DFT results

LDA run on trigonal TiO2(10-11) (P3121), 7.8-Å-thick slab finished: E_vac − E_VBM = 8.18 eV [experiment: TiO2 (phase not stated): ionisation energy 7.3 eV]
PBE+D3(BJ) run on trigonal MoSeTe (P-3m1), nanosheet, 3-layer (remark: doubtful) finished: E_vac − E_VBM = 4.82 eV
PBE+D3(BJ) run on rhombohedral MoSTe (R3m), nanosheet, 2-layer (remark: doubtful) finished: E_vac − E_VBM = 3.35 eV
PBEsol run on matlockite-type BaFCl (P4/nmm), (100) surface, 8.7 Å film finished: E_vac − E_VBM = 6.36 eV
PBE+D3(BJ) run on SnMgAs2, (11-20)-oriented slab, film thickness ~9 Å, plane indexed on the ordered lattice finished: E_vac − E_VBM = 5.08 eV
PBE+D3 run on trigonal ordered Mg0.5Cd0.5S(11-20) (P3m1), 10.2-Å-thick slab finished: E_vac − E_VBM = 6.19 eV
HSE06 run on trigonal ordered Sc0.25In0.25Al0.5N(11-20) (P3m1), 6.6-Å-thick slab finished: E_vac − E_VBM = 5.43 eV
r2SCAN run on Sn3PtTe8 (P-3m1), (10-10) surface, 3.7 Å film finished: E_vac − E_VBM = 4.73 eV
PBEsol+D3(BJ) run on trigonal ordered Mg0.25Zn0.75O(11-20) (P3m1), 8.2-Å-thick slab finished: E_vac − E_VBM = 5.85 eV
PBE+D3(BJ) run on α-AlLiO2(11-20), 7.1-Å-thick slab finished: E_vac − E_VBM = 5.66 eV
PBE run on rhombohedral GeBiInTe4 (R3m), nanosheet, 1 monolayer (remark: doubtful) finished: E_vac − E_VBM = 5.04 eV
LDA run on monoclinic In6TeSe2S3 (Cm), nanosheet, 2-layer (remark: doubtful) finished: E_vac − E_VBM = 6.08 eV
PBE run on orthorhombic ordered Ge0.5Si0.5O2(110) (C2221), 10.2-Å-thick slab finished: E_vac − E_VBM = 8.33 eV
r2SCAN run on WS2 (P63/mmc), sheet, 3 layers finished: E_vac − E_VBM = 5.31 eV [experiment: WS2 (R3m): ionisation energy 5.74 eV (film, 1 layer)]
LDA run on BiScSb2Te6, point defect V_Te× (site 2 of 6) in a sheet, calculated in a cell of 20 atoms (remark: doubtful) finished: E_vac − E_VBM = 5.15 eV
r2SCAN run on ordered Hf0.75Zr0.25Se2, nanosheet finished: E_vac − E_VBM = 5.95 eV